Simulation summary

Cd₃Mg₅Se₈ (space group P222) by PBEsol -> volume 27 Å³ per atom
TaCrC₂ (space group R-3m) by SevenNet-0 (machine-learned potential) -> volume 10 Å³ per atom
Mo₂SSe₂Te (space group P3m1), under 6 GPa by PET-OMAD-S+D3(BJ) (machine-learned potential) -> volume 18 Å³ per atom
trigonal Se (space group P3221) by PBE+D3(BJ) -> volume 24 Å³ per atom; vs measured: volume 27.10 Å³/atom (diffraction)